zinc gallate spinel was studied in r²SCAN, where its ion-clamped dielectric constant equals 3.85. As measured, ZnGa2O4 (Fd-3m) has an electronic permittivity of 3.78 (single crystal, infrared ellipsometry).